Simulation summary

When NaLu2F7 in C2 is calculated with DFT (r2SCAN), the atomic volume is 12.2 Å³ per atom.

We ran r2SCAN+U on lithium manganese oxide (LiMn2O4) in P2/m and found that its atomic volume is 10.2 Å³ per atom. In the lab, LiMn2O4 (Fd-3m) shows a volume of 10.01 Å³/atom (diffraction).

When BiIrSe in Pmn21 is calculated with DFT (r2SCAN), the atomic volume is 22.2 Å³ per atom.

We ran r2SCAN+D4 on WO3 in P63 and found that its atomic volume is 11.9 Å³ per atom. As measured, WO3 (P21/c) has a volume of 13.22 Å³/atom (diffraction).

We ran r2SCAN+rVV10 on TlIn3Cl4 in R3 and found that its atomic volume is 28.6 Å³ per atom.

When Pd2ZrGa in P63/mmc is calculated with DFT (PBE), the atomic volume is 17.4 Å³ per atom.

We ran DFT (r2SCAN) on cerium nickel phosphide (CeNi5P3) in Cmcm and found that its atomic volume is 13.1 Å³ per atom.

We ran DFT (PBE) on CrPS in P213 and found that its atomic volume is 16.3 Å³ per atom.

When rubidium silver selenide (Rb3AgSe2) in R-3c is calculated with DFT (r2SCAN), the atomic volume is 39.7 Å³ per atom.

When cesium platinum antimonide (Cs2PtSb2) in Cmcm is calculated with HSEsol, the atomic volume is 38.1 Å³ per atom.

When cesium lithium mercury selenide (CsLiHgSe2) in I-4m2 is calculated with DFT (r2SCAN), the atomic volume is 28.9 Å³ per atom.

When Zr8Mo4O15(O2)(PO4)8 in P1 is calculated with r2SCAN+U, the atomic volume is 16.4 Å³ per atom.